Crystal & Space group & Theory & Result & experiment \\
\hline
trigonal SbTeBr & P3m1, no. 156 & HSE06 hybrid DFT & theoretical least direct gap 1.26 eV; theoretical band gap with spin-orbit coupling 0.96 eV & - \\
rock salt stannous telluride & - & HSE06 hybrid DFT & theoretical least direct gap 0.20 eV; theoretical band gap with spin-orbit coupling 0.00 eV & band gap = 0.2 eV, band gap = 0.18 eV \\
Ba3ScB9O18 & P63/m & HSE06 hybrid DFT & theoretical least direct gap 7.49 eV & - \\
rhombohedral AlSiTe$_{3}$ & R$\bar{3}$, no. 148 & HSE06 hybrid DFT & theoretical least direct gap 1.97 eV & - \\